Calculated properties

HSE06 predicts that As substituting for Bi in BaBi2Al2O7 (R32, #155) (1 in every 8 substituted) has a calculated widest DOS gap near the Fermi level EF of 4.476 eV and a calculated energy of the lowest unoccupied state relative to the highest occupied state of 4.476 eV.
HSE06 predicts that Sb substituting for Te in KAuTe2 (P4/mbm, #127) (1 in every 16 substituted) has a calculated widest DOS gap near the Fermi level EF of 0.700 eV, a calculated energy of the lowest unoccupied state relative to the highest occupied state of 0.700 eV, a net magnetic moment of the simulation cell (spin only) of 1 Bohr magnetons and a largest local magnetic moment (spin contribution) of 0.421 Bohr magnetons.
When Ag2CO3 (P21/m) is measured, the band gap is 2.5 eV (monoclinic). HSE06 gives monoclinic Ag2CO3 a calculated widest DOS gap near the Fermi level EF of 1.918 eV and a calculated energy of the lowest unoccupied state relative to the highest occupied state of 1.918 eV.
HSE06 gives Cd substituting for Na in NaAgF2 (P63/mmc, #194) (1 in every 8 substituted) a calculated widest DOS gap near the Fermi level EF of 2.856 eV and a calculated energy of the lowest unoccupied state relative to the highest occupied state of 0.000 eV.
HSE06 predicts that Ag substituting for Cu in Cu2CdSnTe4 (I-42m, #121) (1 in every 8 substituted) (remark: doubtful) has a calculated widest DOS gap near the Fermi level EF of 0.655 eV.
TASK gives Ta substituting for W in K2WO3S (P-1, #2) (1 in every 4 substituted) a calculated widest DOS gap near the Fermi level EF of 2.995 eV and a calculated energy of the lowest unoccupied state relative to the highest occupied state of 1.219 eV.
HSE06 gives P substituting for S in MgAg2TiS4 (I-4, #82) (1 in every 16 substituted) a calculated widest DOS gap near the Fermi level EF of 1.101 eV, a calculated energy of the lowest unoccupied state relative to the highest occupied state of 0.944 eV, a net magnetic moment of the simulation cell (spin only) of 1 Bohr magnetons and a largest local magnetic moment (spin contribution) of 0.340 Bohr magnetons.
HSE06 gives a neutral Si-on-Ge antisite (site 5 of 5) in SiGe5N8 (Pm) (28-atom cell) a calculated widest DOS gap near the Fermi level EF of 4.143 eV and a calculated energy of the lowest unoccupied state relative to the highest occupied state of 4.143 eV.
DD-r2SCANH predicts that KTlCl2 (P4/mmm) has a calculated widest DOS gap near the Fermi level EF of 3.854 eV and a calculated energy of the lowest unoccupied state relative to the highest occupied state of 3.854 eV.
SCAN0 predicts that Rb2MoO2S2 (C2/c, #15) has a calculated widest DOS gap near the Fermi level EF of 4.093 eV and a calculated energy of the lowest unoccupied state relative to the highest occupied state of 4.093 eV.
DD-r2SCANH predicts that Fe substituting for Ga (site 1 of 2) in InGa2AlAs4 (Pmm2, #25) (1 in every 8 substituted) has a calculated widest DOS gap near the Fermi level EF of 0.736 eV, a calculated energy of the lowest unoccupied state relative to the highest occupied state of 0.736 eV, a net magnetic moment of the simulation cell (spin only) of 5 Bohr magnetons and a largest local magnetic moment (spin contribution) of 3.731 Bohr magnetons.
HSE06 predicts that CuGaSiSe4 (I-4, #82) has a calculated widest DOS gap near the Fermi level EF of 2.647 eV and a calculated energy of the lowest unoccupied state relative to the highest occupied state of 2.647 eV.
HISS predicts that a 2D form of Pd2Se3 has a calculated widest DOS gap near the Fermi level EF of 1.724 eV and a calculated energy of the lowest unoccupied state relative to the highest occupied state of 1.724 eV.
HSE06+D3(BJ) predicts that Ca2PbI6 (P-31m, #162) has a calculated widest DOS gap near the Fermi level EF of 4.048 eV and a calculated energy of the lowest unoccupied state relative to the highest occupied state of 4.048 eV.
Measurements on Cd0.2Zn0.8S (alloy, F-43m) find a band gap of 3.25 eV (film, 190 nm, optical absorption). HSE06 gives ordered Cd0.2Zn0.8S (Cm, #8) a calculated widest DOS gap near the Fermi level EF of 2.910 eV and a calculated energy of the lowest unoccupied state relative to the highest occupied state of 2.910 eV.
HSE06 predicts that Cd substituting for Y in SrYCuS3 (Cmcm) (1 in 6) has a calculated widest DOS gap near the Fermi level EF of 2.376 eV and a calculated energy of the lowest unoccupied state relative to the highest occupied state of 0.000 eV.
HSE06 predicts that ordered Cd0.8Zn0.2S (I-4, #82) has a calculated widest DOS gap near the Fermi level EF of 2.296 eV and a calculated energy of the lowest unoccupied state relative to the highest occupied state of 2.296 eV.
HSE06 predicts that Ni substituting for Ga in Ga2Al5P7 (Imm2, #44) (1 in every 4 substituted) (remark: doubtful: the moment doesn't fit the electron count, so bands are partly filled on this k-mesh) has a calculated widest DOS gap near the Fermi level EF of 0.328 eV, a calculated energy of the lowest unoccupied state relative to the highest occupied state of 0.000 eV, a net magnetic moment of the simulation cell (spin only) of 2 Bohr magnetons and a largest local magnetic moment (spin contribution) of 1.257 Bohr magnetons.
r2SCAN gives Ca2MgO3 (P-3m1, #164) a calculated widest DOS gap near the Fermi level EF of 4.596 eV and a calculated energy of the lowest unoccupied state relative to the highest occupied state of 4.596 eV.
Measurements on undoped LuVO4 (I41/amd) find a band gap of 3.8 eV (single crystal). HSE06 gives Ru substituting for vanadium in zircon LuVO4 (1 in every 6 substituted) (remark: doubtful) a calculated widest DOS gap near the Fermi level EF of 1.453 eV.
HSE06 predicts that Cl substituting for Te in ordered GeSe0.75Te0.25 (Pmn21, #31) (1 in every 4 substituted) has a calculated widest DOS gap near the Fermi level EF of 0.845 eV and a calculated energy of the lowest unoccupied state relative to the highest occupied state of 0.000 eV.
r2SCAN+D3(BJ) predicts that Mg2Zn5O7 (Imm2) has a calculated widest DOS gap near the Fermi level EF of 1.636 eV and a calculated energy of the lowest unoccupied state relative to the highest occupied state of 1.636 eV.
HSE06 gives the neutral N self-interstitial in Sr3MnN3 (Cmcm, #63) (supercell of 28 atoms) a calculated widest DOS gap near the Fermi level EF of 1.298 eV, a calculated energy of the lowest unoccupied state relative to the highest occupied state of 1.298 eV, a net magnetic moment of the simulation cell (spin only) of 1 Bohr magnetons and a largest local magnetic moment (spin contribution) of 1.869 Bohr magnetons.
HSE06 gives B substituting for Ga (site 2 of 7) in ordered Ga0.875Al0.125P (Cm, #8) (14.3% B-doped) a calculated widest DOS gap near the Fermi level EF of 1.154 eV and a calculated energy of the lowest unoccupied state relative to the highest occupied state of 1.154 eV.
HSE06 predicts that Se substituting for P (site 5 of 5) in Al6P5Sb (P3m1, #156) (1 in every 15 substituted) has a calculated widest DOS gap near the Fermi level EF of 0.520 eV and a calculated energy of the lowest unoccupied state relative to the highest occupied state of 0.000 eV.
optPBE-vdW predicts that CuBiMo2O8 (P1, #1) has a calculated widest DOS gap near the Fermi level EF of 0.943 eV and a calculated energy of the lowest unoccupied state relative to the highest occupied state of 0.943 eV.
In experiments on CuSiO3 (dehydrated dioptase, R-3), the band gap is 3.52 eV (powder, 300 K, UV-VIS reflectance). r2SCAN+rVV10 predicts that CuSiO3 (Pmma, #51) (remark: not the ground state) has a calculated widest DOS gap near the Fermi level EF of 1.452 eV and a calculated energy of the lowest unoccupied state relative to the highest occupied state of 1.331 eV.
HSE12 gives In3AlPAs3 (Pmm2) a calculated widest DOS gap near the Fermi level EF of 1.286 eV and a calculated energy of the lowest unoccupied state relative to the highest occupied state of 1.286 eV.
As measured, undoped CuGaO2 (R-3m) has a band gap of 2.55 eV (powder, optical absorption). r2SCAN+D3(BJ) gives P substituting for Cu in α-CuGaO2 (25% P-doped) a calculated widest DOS gap near the Fermi level EF of 0.939 eV and a calculated energy of the lowest unoccupied state relative to the highest occupied state of 0.000 eV.
Experimentally, BaAl2O4 (P63) has an optical gap of 6.5 eV (roughly, at 10 K, by ultraviolet excitation spectroscopy, on a powder). DD-r2SCANH gives BaAl2O4 (P6322, #182) a calculated widest DOS gap near the Fermi level EF of 7.235 eV and a calculated energy of the lowest unoccupied state relative to the highest occupied state of 7.235 eV.
HSE06 predicts that Cd substituting for Si in pyrite-type SiN2 (6.25% Cd-doped) has a calculated widest DOS gap near the Fermi level EF of 4.697 eV, a calculated energy of the lowest unoccupied state relative to the highest occupied state of 1.044 eV, a net magnetic moment of the simulation cell (spin only) of 2 Bohr magnetons and a largest local magnetic moment (spin contribution) of 0.262 Bohr magnetons.
DD-RSH-CAM predicts that InGaPAs (P-4m2, #115) has a calculated widest DOS gap near the Fermi level EF of 1.210 eV and a calculated energy of the lowest unoccupied state relative to the highest occupied state of 1.210 eV.